Task: estimate the PET-MAD-S 1.6 (machine-learned potential) result for Zr4CN3 (P-3m1).
Answer: volume 12.3 Å³/atom

Q: What does SevenNet-l3i5 (machine-learned potential) give for TaWAs2 (Pmn2_1)?
A: The volume is 17.1 Å³/atom.

Task: estimate the CHGNet 0.3.0 (machine-learned potential) result for Y3PSb2 (Fmmm).
Answer: volume 27.7 Å³/atom

Q: What does r2SCAN give for LaPd4Pt2Sb (P-4m2)?
A: The volume is 17.5 Å³/atom.

Task: estimate the PBEsol result for FeRu4CoAl6 (Amm2) (remark: not the ground state).
Answer: volume 12.7 Å³/atom

Q: What does r2SCAN give for Li3NbO4 (lithium orthoniobate) (I4/mmm)?
A: The volume is 8.9 Å³/atom.
In experiments on Li3NbO4 (C2/m), the volume is 9.48 Å³/atom (300 K, diffraction).

Q: What does MACE-MPA-0 (machine-learned potential) give for MgZrO3 (magnesium zirconate) (R-3)?
A: The volume is 12.1 Å³/atom.

Q: What does LDA give for Cr2Pd3Pt5 (Pm) (remark: not the ground state; doubtful)?
A: The volume is 13.9 Å³/atom.

Q: What does MS0 give for CsRb2TaS2Se2 (Fmm2)?
A: The volume is 37.0 Å³/atom.

Q: What does r²SCAN+D3(BJ) give for CaMgP2Se6 (R3)?
A: The volume is 25.3 Å³/atom.

Q: What does r2SCAN give for CaIrZn2 (Cmcm)?
A: The volume is 18.9 Å³/atom.

Q: What does MACE-MPA-0 (machine-learned potential) give for Sc5As4Se (Immm)?
A: The volume is 20.6 Å³/atom.

Q: What does PBEsol give for Na5AsO4Te (P4/nmm)?
A: The volume is 20.1 Å³/atom.

Q: What does r2SCAN give for Sc3Sn4Si (P-6)?
A: The volume is 22.9 Å³/atom.

Q: What does EAM (force field) give for TaFePt2 (I4/mmm)?
A: The volume is 14.5 Å³/atom.

Q: What does PBEsol give for TaMoSiC3 (Cm)?
A: The volume is 12.2 Å³/atom.

Task: estimate the r2SCAN result for HfPtPd2 (Cmcm).
Answer: volume 15.9 Å³/atom

Q: What does PET-OMat-S (machine-learned potential) give for Zr3Zn4In2 (C2/m)?
A: The volume is 19.1 Å³/atom.

Task: estimate the PBEsol result for Ba2SiTeS3 (Cc).
Answer: volume 29.1 Å³/atom

Task: estimate the r2SCAN result for Sc4MnAl3 (P4/mmm).
Answer: volume 19.3 Å³/atom

Task: estimate the r2SCAN result for ZrIn3 (I4/mmm).
Answer: volume 22.4 Å³/atom

Q: What does SCAN+rVV10 give for Mg2ZnSnSe4 (I-42m)?
A: The volume is 27.4 Å³/atom.

Task: estimate the rVV10 result for Pt2NiPdS8 (P-1).
Answer: volume 18.2 Å³/atom

Task: estimate the r2SCAN result for RhCo3Pt2 (P-3m1).
Answer: volume 13.2 Å³/atom

Task: estimate the r2SCAN result for Zn2CdO3 (Cmc2_1).
Answer: volume 13.2 Å³/atom

Q: What does PBEsol give for CdSnS2 (P6_3mc)?
A: The volume is 25.4 Å³/atom.

Task: estimate the PET-MAD-S 1.6 (machine-learned potential) result for Cu8Li3Zn3 (C2/m).
Answer: volume 12.0 Å³/atom

Q: What does r2SCAN give for Ca3ScCu3Au (I4/mmm)?
A: The volume is 21.2 Å³/atom.

Task: estimate the r2SCAN result for Cu2HPS4 (P1).
Answer: volume 16.9 Å³/atom

Task: estimate the r2SCAN result for Rb4NaAgLi2Te4 (I-42m).
Answer: volume 34.0 Å³/atom

Q: What does PBEsol give for Au3InAl (P2_1/m)?
A: The volume is 18.6 Å³/atom.

Q: What does PET-OMat-S (machine-learned potential) give for Na2TlPS4 (I-42m)?
A: The volume is 25.8 Å³/atom.